Computed values

- beta-Ga2O3 (C2/m): RPBE (remark: doubtful: it includes the strain energy of another functional's geometry) formation energy -1.58 eV/atom; vs expt.: formation enthalpy -1090 kJ/mol (monoclinic beta)
- hexagonal MoReSe4 (P-6m2, #187): PBE (remark: doubtful: it includes the strain energy of another functional's geometry) formation energy -0.33 eV/atom
- tetragonal CdMg2O3 (I-4m2, #119): PBE formation energy -2.08 eV/atom
- orthorhombic Y3AlN4 (Cmmm, #65), 42% unlike-species pairs, Immm ordering: PBEsol formation energy -1.54 eV/atom
- PtSn4 (Ccce): TPSS (remark: doubtful: it includes the strain energy of another functional's geometry) formation energy -0.31 eV/atom
- SbAlPAs (P3m1): PBE (remark: doubtful: it includes the strain energy of another functional's geometry) formation energy -0.11 eV/atom
- tetragonal ordered Si0.25Ge0.75 (P-4m2, #115): WC formation energy 0.02 eV/atom
- trigonal PbSi7C4Ge4 (P3m1, #156): PET-MAD-S 1.6 (machine-learned potential) (remark: doubtful: it includes the strain energy of another functional's geometry) formation energy 0.26 eV/atom
- TaMo (Cmmm): PET-OMAD-S (machine-learned potential) formation energy -0.09 eV/atom
- tetragonal CaCdF4 (P4/mmm, #123): PET-MAD-S 1.6 (machine-learned potential) formation energy -3.40 eV/atom
- monoclinic ordered Cd0.5Hg0.5Cl2 (C2/m, #12): BLYP+D3 formation energy -1.27 eV/atom
- tetragonal LaBiAl2O6 (P4/nbm, #125): PBEsol+D3 (remark: doubtful: it includes the strain energy of another functional's geometry) formation energy -2.93 eV/atom